First-principles data

At the PBE level, Mn substituting for Co (Mn_Co) in cubic Ta4Co2N in Fd-3m, cubic (1/8 substitution) shows a density of states within about 0.4 eV of the Fermi level of 0.949 states/eV per atom, a spin polarisation near the Fermi level of -7.90 %, a net spin moment of the cell of 6.255 μB and a largest spin moment on one atom of 0.777 μB.
At the PBEsol level, Hg substituting for Ga (Hg_Ga) in monoclinic K2NaGaAs2 in C2/c, monoclinic (1/4 substitution) shows a substitution energy of 1.26 eV.
According to PBE, the (1 1 0) facet of orthorhombic ordered Zr0.5Ti0.5Si in Pmn21, orthorhombic (9.7 Å thick film) has a work function of 4.11 eV.
According to PET-OMat-S (machine-learned potential), NiCuAl in Imm2 has a formation energy of -0.35 eV per atom.
At the r2SCAN level, the (10-10) surface of RuNi in R-3m (5.3 Å film) (remark: doubtful: it includes the strain energy of another functional's geometry) shows a surface energy of 2.74 J/m².
At the PBE+D3 level, Ga substituting for Zn (3-fold site) in Zn2SnGeO6 in R3 (1 in 8) (remark: doubtful: it includes the strain energy of another functional's geometry) shows a substitution energy of 0.35 eV.
According to PET-OMAD-S (machine-learned potential), hexagonal TiMoN2 in P-6m2, hexagonal has an elastic constant C44 of 158.3 GPa.
At the PBEsol level, the (0001) surface of corundum-type Ti2O3 in R-3c (7.0 Å film) shows a density of states within about 0.2 eV of the Fermi level of 1.218 states/eV per atom.
At the PBEsol level, Si3C in P-4m2 shows a density of states within about 0.4 eV of the Fermi level of 0.153 states/eV per atom.
At the vdW-DF level, trigonal VSe2 in P-3m1, trigonal shows a density of states within about 0.2 eV of the Fermi level of 0.568 states/eV per atom, a mean Fermi velocity of 3.278 10⁵ m/s, a spin polarisation near the Fermi level of -2.31 % and a largest spin moment on one atom of 0.615 μB.
According to LAK, a neutral N vacancy (V_N) (site 6 of 8) in monoclinic ordered Ge2.5Si0.5N4 in Pm, monoclinic (pure-element reservoirs, 28-atom supercell) (remark: doubtful: it includes the strain energy of another functional's geometry) has a formation energy of 2.94 eV.
According to PBE, the (0 1 0) facet of orthorhombic BiSeI in Pnma, orthorhombic (4.2 Å thick film) has a mean distance to the nearest neighbour of 2.750 Å, a distance between the film's outermost nuclei of 3.010 Å and a shortest distance between two atoms of 2.653 Å.
According to WC, tetragonal ordered Mg0.25Cd0.25Zn0.5O in I-42m, tetragonal has a mean electron effective mass of 0.17 electron masses.
According to r2SCAN, WAl5 in P6322 has a density of states within about 0.4 eV of the Fermi level of 0.174 states/eV per atom.
According to RPBE, the (11-20) facet of hexagonal RuRh in P-6m2, hexagonal (8.1 Å thick film) has a density of states within about 0.2 eV of the Fermi level of 1.672 states/eV per atom.
According to PET-MAD-S 1.6 (machine-learned potential), Zr5ScVTe2 in Amm2 has a bulk modulus of 98 GPa.
According to PBEsol, a neutral Pb vacancy (V_Pb) in tetragonal MgPbO2 in P4/nmm, tetragonal (supercell of 32 atoms) (remark: doubtful: the moment doesn't fit the electron count, so bands are partly filled on this k-mesh) has a net spin moment of the cell of 1.037 μB and a largest spin moment on one atom of 0.080 μB.
At the MACE-MPA-0 (machine-learned potential) level, Sn2Ge3CSi4 in Cm shows a bulk modulus of 68 GPa.
At the optB88-vdW level, BiSbBr6 in R3 (remark: without LO-TO splitting) shows a highest zone-center phonon frequency of 173 cm⁻¹.
At the LDA level, monoclinic ordered Cd0.2Mg0.6Zn0.2Te in Pm, monoclinic (remark: doubtful: it includes the strain energy of another functional's geometry) shows a formation energy of -0.63 eV per atom.
At the r2SCAN level, the (1 0 0) facet of tetragonal CaZnBiF in P4/nmm, tetragonal (8.4 Å thick film) shows a mean distance to the nearest neighbour of 2.454 Å, a distance between the film's outermost nuclei of 6.991 Å and a shortest distance between two atoms of 2.186 Å.
According to r2SCAN+rVV10, cubic Pt3Cd in Pm-3m, cubic (remark: doubtful: it includes the strain energy of another functional's geometry) has a formation energy of -0.22 eV per atom.
At the r2SCAN level, neutral interstitial Pb (Pb_i) in trigonal PbSb2O6 in P-31m, trigonal (supercell of 27 atoms) shows a calculated widest gap near the Fermi level of 2.038 eV and a calculated gap between filled and empty levels of 2.038 eV. Experiment gives undoped PbSb2O6 (P-31m) a band gap of 3.54 eV (powder, UV-vis diffuse reflectance).
At the PBEsol level, the (0 0 1) facet of monoclinic PdPtTe2 in C2/m, monoclinic (6.8 Å thick film) shows a work function of 4.53 eV.